{"compound": "In3AlN4", "space_group": "Cm", "method": "HSE06", "average volume per atom [Å^3/atom]": 14}
{"compound": "CaLa2Ga6", "space_group": "#191", "method": "r2SCAN", "average volume per atom [Å^3/atom]": 24}
{"compound": "KAg3GaTa3O12", "space_group": "R-3", "method": "r2SCAN", "average volume per atom [Å^3/atom]": 12}
{"compound": "CrW2O9", "space_group": "P-1", "method": "r2SCAN+rVV10", "average volume per atom [Å^3/atom]": 13}
{"compound": "CrPO4", "space_group": "Imma", "method": "r2SCAN", "average volume per atom [Å^3/atom]": 12, "experiment": "volume = 11.74 Å³/atom (diffraction)"}
{"compound": "LuZr2As3", "space_group": "#194", "method": "r2SCAN", "average volume per atom [Å^3/atom]": 21}
{"compound": "Ba2AgWO6", "space_group": "I4/m", "method": "r2SCAN+U", "average volume per atom [Å^3/atom]": 15}
{"compound": "MgSc8In22TcS48", "space_group": "#146", "method": "r2SCAN", "average volume per atom [Å^3/atom]": 22}
{"compound": "TlNiTi2S6", "space_group": "#162", "method": "r2SCAN", "average volume per atom [Å^3/atom]": 24}
{"compound": "Rh2Mo3O12", "space_group": "#60", "method": "r2SCAN+U", "average volume per atom [Å^3/atom]": 16}
{"compound": "YMoS3", "space_group": "#162", "method": "r2SCAN", "average volume per atom [Å^3/atom]": 26}
{"compound": "BaNb2O6", "space_group": "#165", "method": "HSE06", "average volume per atom [Å^3/atom]": 16, "experiment": "BaNb2O6 (P21/c): volume = 13.86 Å³/atom (diffraction)"}